Simulation summary

HSE06 hybrid DFT predicts that Pb4Cd2S3Se3 [C2/m] ([010] axis strained by +2.25%, remaining dimensions unchanged) has a theoretical energy band gap of 0.98 eV.

r2SCANh predicts that In6Al2Sb5As3 [Cm] has a theoretical energy band gap of 0.66 eV.

HSE03 gives MgRuSi2O6 [C2/m] a theoretical energy band gap of 2.29 eV.

DFT (PBEsol) gives MgLiTe2 [Amm2] a theoretical energy band gap of 0.00 eV.

r2SCAN meta-GGA predicts that Co3Zn [P4/mmm] has a theoretical energy band gap of 0.00 eV.

DD-r2SCANH gives MgO [Fm-3m] a theoretical energy band gap of 8.50 eV. Measurements on MgO (Fm-3m) find a band gap of 7.8 eV.

HSE06 hybrid DFT gives TlK4CuO2S [P4/mmm] a theoretical energy band gap of 2.54 eV.

HSE06 hybrid DFT predicts that ordered Sc0.75In0.25N [Pm-3m] (pressure: 7.5 GPa) has a theoretical energy band gap of 1.36 eV.

HSE06 hybrid DFT gives Ga6PSb5 [Pmm2] (using the In6PSb5 cell parameters) a theoretical energy band gap of 0.00 eV.

PBEsol+D3(BJ) gives BaSnSeO6 [P312] a theoretical energy band gap of 1.90 eV.

HSE06 hybrid DFT predicts that Sr2Ti2SnO8 [C2/m] has a theoretical energy band gap of 4.64 eV.

LDA (VWN) predicts that EuZn2GaSi [I4mm] has a theoretical energy band gap of 0.00 eV.